Simulation summary

compound  symmetry  case  method  result  lab value
Ba₂FeTeO₆  C2/m, No. 12  -  r²SCAN+U  density 6.42 g/cm3  -
Sr₂PtAuP₂  P6̄m2, No. 187  -  r²SCAN  formation energy from the elements -1.1 eV per atom  -
LuIrSi  Pnma  193Ir Mössbauer spectrum  r²SCAN  Ir isomer shift δ (vs. Ir metal) 0.40 mm/s  -
KCuRuF6  C2  99Ru Mössbauer spectrum  r²SCAN  Ru isomer shift δ (vs. Ru metal) -0.69 mm/s; signed quadrupole coupling constant (QCC) of Ru -1.49 mm/s; electric field gradient (EFG) V_zz at ruthenium nuclei -19.3 ×10²¹ V/m²; Ru quadrupolar asymmetry parameter η_Q 0.10  -
double perovskite LiLa₂MoO₆  -  -  r²SCAN+U shifted to the HSE06 gap  refractive index at 589 nm nearly normal to the ab plane 1.91; principal refractive index at 589 nm (9° from a) 2.33; index of refraction for b-polarized light (589 nm) 2.34  -
FrS₂AtO₈  C2/m, No. 12  -  HSE06  calculated direct gap E_g^dir 4.15 eV; calculated band gap in the presence of spin-orbit coupling 4.04 eV; calculated SOC-corrected minimum direct gap 4.23 eV  -
C₇H₁₁NO₃S  Cc, No. 9  -  r²SCAN+rVV10  V/N 8 A^3/atom  volume 8.60 Å³/atom (150 K, diffraction)
BaSrCrO4  P21/m  -  r²SCAN+U  11 component of the elastic stiffness tensor in Voigt notation 108 GPa; 12 component of the elastic stiffness tensor in Voigt notation 32.7 GPa; 13 component of the elastic stiffness tensor in Voigt notation 56.2 GPa; 22 component of the elastic stiffness tensor in Voigt notation 73.9 GPa; 23 component of the elastic stiffness tensor in Voigt notation 39.1 GPa; 33 component of the elastic stiffness tensor in Voigt notation 137 GPa  -